Computed values

YCuSTe (P2_1/c), (010) facet, 11.0 Å film | HISS+SOC | calculated direct band gap 1.265 eV
NbW8 (I4/mmm), (100) facet, 19.0 Å film | HSE06 | E_vac − EF 4.3 eV
lead chloride (Fm-3m), neutral Cl_i center, 24-atom cell | DSH (remark: doubtful: the cell, or its vacuum, may be too small for this result) | calculated width of the largest electronic gap close to EF 3.197 eV | calculated ε(lowest unoccupied) − ε(highest occupied) 1.917 eV [experiment: PbCl2 (Pnma): band gap 4.86 eV (probably a direct gap, at an unstated temperature, from optical spectra, on microcrystals embedded in NaCl)]
WRh3Al2, (101)-oriented slab, about 11 Å thick ({301} on the underlying tetragonal axes) | PBEsol | calculated Eg 0.0 eV
Mg2AuZn3 (R-3m), Pb_Mg center, 25% Pb | r²SCAN+SOC | D(E) averaged from about 0.4 eV below to about 0.4 eV above EF 0.281 states/eV per atom
MnCuGa (P6_3/mmc) | HSE06 | calculated Eg 0.0 eV
Pt2Au (P-3m1) | HSE06 | calculated Eg 0.0 eV
AuAlS2 (C2/m) | HISS | compression modulus 92 GPa
Ti2Pd2GaBi (I-42d), (110) facet, 8.6 Å film | PBEsol | specific surface energy 1.6 J/m^2
Ti4C2AsP (P-6m2), (11-20) surface, 6.3 Å film | PBEsol | specific surface energy 2.4 J/m^2
NbIrCo4 (F-43m) | PBEsol | D(E) averaged from about 0.4 eV below to about 0.4 eV above EF 1.351 states/eV per atom | electron spin polarization in an energy window around EF -46.93 % | maximum local spin moment 1.363 μB
Tl2MnGeCl6 (R-3), neutral Ge-on-Tl antisite, 30-atom cell | PBEsol+DMFT (remark: not the ground state) | largest paramagnetic-state d-shell local moment at long times 4.844 μB | largest instantaneous d-shell moment m_inst 4.860 μB
NbMnCoGa (F-43m), (110) facet, 4.2 Å film | PBEsol | net spin moment 0.4 μ_B/atom
Ti3IrRhIn3 (P3), Co substituting for Rh, 1 in 6 | PET-OMat-S (machine-learned potential) | substitutional energy 1.0 eV
PdAuSnSb (P3m1), (11-20) facet, 8.4 Å film | HSE06 (remark: doubtful: it includes the strain energy of another functional's geometry) | specific surface energy 0.7 J/m^2
MgBeSe2 (I-42d) | r²SCAN | unit cell dimension a 5.641 angstrom | lattice constant c 10.72 angstrom
Y2Rh2In (Immm), (010) surface, 5.8 Å film | r²SCAN+D3(BJ) | D(E) averaged from about 0.2 eV below to about 0.2 eV above EF 0.678 states/eV per atom
La4PtSeS2 (P2/m) | r²SCAN | D(E) averaged from about 0.4 eV below to about 0.4 eV above EF 0.651 states/eV per atom
Hf3Zr2C2N3 (I4mm), (110) facet, 6.8 Å film | SOGGA (remark: doubtful: it includes the strain energy of another functional's geometry) | specific surface energy 1.8 J/m^2
Pt2Ge (I4/mmm), neutral V_Ge center, 24-atom cell, Ge-rich | MACE-MPA-0 (machine-learned potential) | ΔEf 2.3 eV
Y6SiAs2Se3 (C2/m), neutral V_Se center (site 2 of 2), 36-atom cell | r²SCAN | D(E) averaged from about 0.4 eV below to about 0.4 eV above EF 0.297 states/eV per atom
Ru2CoAg (P3m1), (11-20) facet, 5.4 Å film | r²SCAN (remark: doubtful) | specific surface energy 2.3 J/m^2
In8Sn (I4/mmm) | MS-B86bl | D(E) averaged from about 0.2 eV below to about 0.2 eV above EF 0.440 states/eV per atom
Pd2GeSi (P4mm), Pt_Pd center (10-fold site), 1 in 16 | r²SCAN+D3(BJ) | D(E) averaged from about 0.4 eV below to about 0.4 eV above EF 0.248 states/eV per atom
Nb4MoGe3 (I4/mcm) | SevenNet-0 (machine-learned potential) | polycrystalline shear modulus in the Voigt-Reuss-Hill approximation 43.47 GPa | VRH-averaged elastic modulus E 120.5 GPa | C11 265.1 GPa | C12 147.8 GPa | C13 135.2 GPa | C33 228.8 GPa
NbMo3S4Se4 (Pmm2), neutral V_Mo center (site 1 of 3), 24-atom cell, from the pure elements | HSE06+D3(BJ) (remark: doubtful: it includes the strain energy of another functional's geometry) | ΔEf 7.0 eV
Ti3C2O (C2/m) | r²SCAN+D3(BJ)-ATM | cell volume per atom 10 A^3/atom
LaPd8In2 (P-1), (010) facet, 12.3 Å film | PBEsol | specific surface energy 1.4 J/m^2
MgZn3O4 (Cmcm) | HSE06 | calculated direct band gap 3.204 eV [experiment: Mg0.25Zn0.75O (alloy, wurtzite, P63mc): band gap 3.8 eV (film, 300 K, optical absorption)]
CaPdAlSi2 (I-4m2), neutral V_Si center, 45-atom cell, from the pure elements | vdW-DF-cx (remark: doubtful: it includes the strain energy of another functional's geometry) | ΔEf 1.2 eV
Ga7As5Sb2 (Imm2), neutral Sb_As center (site 3 of 3), 28-atom cell, from the pure elements | LDA (remark: doubtful: it includes the strain energy of another functional's geometry) | ΔEf 0.3 eV
LaYBiTe (R3m) | r²SCAN+SOC | D(E) averaged from about 0.4 eV below to about 0.4 eV above EF 0.453 states/eV per atom